First-principles data

Compound & Symmetry & Functional & Electrical resistivity at 300 K [μΩ·cm] & observed \\
\hline
D03 LaMg₃ & - & r2SCAN meta-GGA & 20.0 & - \\
transjordanite (Ni₂P) & - & r2SCAN meta-GGA & 41.0 & resistivity 32 μΩ cm (293 K) \\
hexagonal PdTe & - & r2SCAN meta-GGA & 28.0 & resistivity 61.7 μΩ cm (NiAs-type hexagonal, single crystal, 300 K, four-probe resistivity) \\
Sc₃P₂Te & P6₃/mmc & PBEsol+SOC & 17.0 & - \\